crystal & symmetry & functional & MLIP-relaxed volume [Å^3/atom] & MLFF-predicted E_form after MLFF relaxation [eV/atom] & ΔE_MLIP vs. competing phases (all phases MLIP-relaxed) [meV/atom] & observed \\
\hline
CaO2H2 & Pca21 & the learned potential PET-MAD, at its own relaxed structure and not DFT's & 9.46 & -1.979 & 43 & CaO2H2 (CdI2 type, P-3m1): formation enthalpy -235.5 kcal/mol (298 K); CaO2H2 (P-3m1): volume 10.96 Å³/atom (diffraction) \\
copper niobium sulfide & Pm, monoclinic & the learned potential PET-MAD, at its own relaxed structure and not DFT's & 19.90 & -0.573 & 139 & Cu3NbS4 (P-43m): volume 20.80 Å³/atom (294 K, diffraction) \\
barium fluorotitanate & P42/mcm, tetragonal & the learned potential PET-MAD, at its own relaxed structure and not DFT's & 15.82 & -3.955 & 42 & - \\
BaCs2Te2 & R-3m, rhombohedral & the learned potential PET-OMat, at its own relaxed structure and not DFT's & 54.97 & -1.227 & 120 & - \\
CuPtTe2Cl & P3m1 & the learned potential PET-MAD, at its own relaxed structure and not DFT's & 24.87 & -0.506 & 4 & - \\
nickel sulphide & P63/mmc, hexagonal & the learned potential PET-OMATPES, at its own relaxed structure and not DFT's & 15.16 & -0.143 & 310 & NiS (R3m): volume 14.02 Å³/atom (diffraction); NiS (α): formation enthalpy -82 kJ/mol, or -0.425 eV/atom \\
Al4Hf9Ni & P63/mmc, hexagonal & the learned potential PET-OMATPES, at its own relaxed structure and not DFT's & 19.40 & -0.321 & 54 & - \\
ILuS4Sb2 & P21/m, monoclinic & the learned potential PET-MAD, at its own relaxed structure and not DFT's & 28.28 & -0.935 & 23 & - \\